SnSi5 (#12) by PET-OMat-S (machine-learned potential) (remark: without LO-TO splitting) -> highest phonon wavenumber at q = 0 (without LO–TO splitting) 491 1/cm
Li2PdO2 (#71) by PET-OMat-S (machine-learned potential) -> min. optical phonon freq. at Γ (imag. as negative) 208.0 1/cm
rhombohedral trinickel carbide by PBE -> mean atomic volume 9.9 Å³/atom
cadmium(II) selenide (#225), +1.2% uniaxial strain along [111] by SCAN -> E_strain 0.759 meV per atom, uniaxial stress (tension positive) 1.087 GPa
B20 cobalt monosilicide (#198), +3% biaxial strain in the (001) plane by PET-MAD-S 1.6 (machine-learned potential) -> mean atomic volume 10.9 Å³/atom
cubic zirconium oxide (#225), at 6 GPa by PBE -> min. optical phonon freq. at Γ (imag. as negative) 247.4 1/cm
Hf2Nb2CN3 (#6), +0.75% biaxial strain in the (001) plane by r²SCAN -> maximum first-shell bond length around nitrogen 2.446 Å, relative change in the (001) interplanar spacing -0.536 %
PtNiGeSi (#31), -1.5% uniaxial strain along [010] by LDA -> mean atomic volume 13.8 Å³/atom
MnNbO4 (#65), at 4 GPa by AM05 -> maximum local spin moment 3.249 μB
ZrTlAlAs2 (P-4m2) by PBE -> mean atomic volume 28.0 Å³/atom
SiGe (#166), +2% uniaxial strain along [11-20] by Tersoff (force field) -> mean atomic volume 21.5 Å³/atom
ScAlN2 (#156) by r²SCAN -> mean atomic volume 12.3 Å³/atom
FeCu2PtNi4 (#99) by MACE-MPA-0 (machine-learned potential) -> modulus of rigidity (Hill average) 76.04 GPa, Hill-averaged Young's modulus 201.1 GPa, elastic constant C11 241.8 GPa, elastic constant C12 168.4 GPa, elastic constant C13 155.7 GPa, elastic constant C33 256.4 GPa
Ga6P2AsSb3 (P3m1), +3% shear strain between [0001] and [11-20] by PBEsol -> E_strain 2.243 meV per atom, shear component of the stress tensor 0.975 GPa
zinc-blende gallium(III) nitride (#216), +0.75% uniaxial strain along [001] by PBE -> density 5.893 g/cm3, average nearest-neighbour interatomic distance 1.972 Å, shortest Ga–X distance (X in the first shell) 1.972 Å, maximum first-shell bond length around gallium 1.972 Å, average strain perpendicular to the loading direction -0.253 % [measured: unstrained GaN (zincblende, F-43m): density 6.095 g/cm³]
Hf2VNbN4 (#187) by r²SCAN -> mean atomic volume 10.6 Å³/atom
CdCl2-type CoCl2 (R-3m), +1.6% uniaxial strain along [11-20], other dimensions held by B3LYP -> maximum local spin moment 2.648 μB [measured: unstrained CoCl2 (rhombohedral, R-3m): ordered moment 3.1 μB (for Co, neutron diffraction)]
CuSbOSe (#160) by r2SCAN+D4 -> hole conductivity effective mass (directional harmonic mean) 0.474 m_0
AuAg2In (#225), at 12 GPa by PBEsol -> average DOS within approximately ±0.2 eV of the Fermi level 0.256 states/eV per atom, Fermi-surface average of vF 13.80 10⁵ m/s
InGaP2 (P3m1), -1.6% uniaxial strain along [0001] by GFN1-xTB (tight binding) -> E_strain 2.428 meV per atom, uniaxial stress (tension positive) -2.043 GPa
Ti2N2O (#36) by PBE -> mean atomic volume 16.7 Å³/atom
Nb5Si3 (I4/mcm), +2% biaxial strain in the (001) plane by CHGNet 0.3.0 (machine-learned potential) -> E_strain 5.287 meV per atom, ⟨σ∥⟩ (tension positive) 2.667 GPa
rhombohedral BiAlO3 (#161), at 2.5 GPa, started as R3c by rVV10 -> theoretical minimum vertical band gap 2.934 eV
ZnSn3O4 (#99), at 1.5 GPa by PBE+D3(BJ) -> cell parameter a 5.371 Å, lattice constant c 4.508 Å, density 6.200 g/cm3, average nearest-neighbour interatomic distance 2.091 Å, shortest Zn–X distance (X in the first shell) 2.017 Å, maximum first-shell bond length around zinc 2.017 Å
VTaC2 (R-3m), -0.5% biaxial strain in the (0001) plane by optB86b-vdW -> average DOS within approximately ±0.2 eV of the Fermi level 0.414 states/eV per atom, Fermi-surface average of vF 4.795 10⁵ m/s
WSeTe (P3m1), at 2 GPa by PBE+D3(BJ) -> mean atomic volume 21.3 Å³/atom
SnSi3O8 (C2/m), -3% uniaxial strain along [010] by PBEsol -> mean atomic volume 8.8 Å³/atom
La2LuAlO6 (#148) by PBEsol -> theoretical band-gap energy 4.38 eV
gamma-titanium monoaluminide (#123), +2.4% biaxial strain in the (100) plane by MEAM (force field) (remark: without LO-TO splitting) -> highest phonon wavenumber at q = 0 (without LO–TO splitting) 362 1/cm
wurtzite zinc(II) sulfide, -1.2% uniaxial strain along [11-20] by Stillinger-Weber (force field) -> mean atomic volume 19.7 Å³/atom [measured: unstrained ZnS (P63mc): volume 19.81 Å³/atom (diffraction)]
Cu2CdSnO4 (#99) by LDA+U (remark: doubtful) -> magnetic moment per atom 0.00 Bohr magnetons per atom
SnPbSSe, sheet, +0.75% biaxial strain in its plane by GLLB-SC -> average electron effective mass 0.20 m_0